Formula  Space group  System  Theory  Remark  Net moment [μB/atom]  experimental value
trigonal Sr2CoZnO2S2  P3m1, trigonal  -  TPSS  -  0.38  -
orthorhombic URh2Si2  Fmmm, orthorhombic  +1.5% biaxial strain parallel to (110)  HSE06 hybrid DFT  -  0.00  -
K6Fe2O5  Cm  -0.8% uniaxial strain along [001]  DFT (PBEsol)  -  0.00  -
UPS  I4/mmm  -  r2SCAN meta-GGA  -  0.70  UPS (P4/nmm): saturation moment per atom 0.3467 μB (5 K, spontaneous moment from easy-axis magnetisation)
L21 MnCo2Al  -  -  r2SCAN meta-GGA  -  1.12  saturation moment per atom 1 μB
cubic CoPd  Pm-3m, cubic  keeping the CoNi lattice  SCAN  -  1.14  unstrained CoPd (Fm-3m): saturation moment per atom 1.16 μB (extrapolated to 0 K and infinite field, magnetic induction)
cubic WNi7  Fm-3m, cubic  -  DFT-LDA  doubtful  0.00  -
Mg2V3O8  C2/m  +1.5% biaxial strain in the (001) plane  HSE06 hybrid DFT  -  0.08  -